At the DFT-PBE level, ZrN in Fm-3m, no. 225 (under an applied pressure of 9 GPa) shows a K0 of 289 GPa. When ZrN (Fm-3m) at ambient pressure is measured, the bulk modulus is 248 GPa.